Simulation summary

With r²SCAN, we obtain for Cs2NaCrF5 (space group P4/mmm, #123) a density of 4.28 g/cm³, an energy above competing phases of 82 meV/atom and a cohesive energy of 4.04 eV/atom.
With r2SCAN+rVV10, we obtain for K2Cu2ThS4 (space group C2/m, #12) a net magnetic moment of 0.00 μB per atom.
With r2SCAN+rVV10, we obtain for SrPd2Sb2 (space group P4/nmm, #129) a density of 7.82 g/cm³, an energy above competing phases of -26 meV/atom, a cohesive energy of 4.11 eV/atom and a states at Fermi level of 0.41 per eV per atom.
Calculations on bismuth oxide fluoride (BiOF) (space group P4_2/m, #84) with HSE yield a theoretical band gap of 4.26 eV. Experimentally, BiOF (P4/nmm) has an optical gap of 3.67 eV (from a Tauc plot for an indirect gap, at an unstated temperature, by diffuse reflectance, on a powder).
Calculations on ScMgAlC2 (space group P3m1, #156) with r²SCAN yield a shear modulus of 93.9 GPa and a Young's modulus of 216 GPa.
With r²SCAN, we obtain for K2HgCoF6 (space group C2/m, #12) a formation energy of -2.38 eV per atom.
With GGA-PBE, we obtain for Li13Ga5 (space group Amm2) a formation energy of -0.25 eV per atom.
With G₀W₀@r2SCAN, we obtain for Ba4Se3Cl2 (space group R-3m, #166) a theoretical excess of the least direct gap over the band gap by G0W0, before the exciton of 0.23 eV.